r2SCAN predicts that FeLa₂LiO₆ (R3̄, No. 148) (remark: not the ground state) has a conduction-band effective mass of 1.50 mₑ.

HSE06 gives B19 IrW (+1.2% strain applied along the [001] axis) an atomic volume of 14.8 Å3/atom. Experimentally, unstrained IrW (Pmma) has a volume of 14.78 Å³/atom (diffraction).

HSE06 gives PtMgO₃ (P6₃22, No. 182) a conduction-band effective mass of 1.13 mₑ.

PBEsol gives Sc₅P₄Sb (R3̄m, No. 166) (cell parameters taken from Y₅P₄Sb) a N(E) within ~0.2 eV of EF of 0.250 states/eV per atom.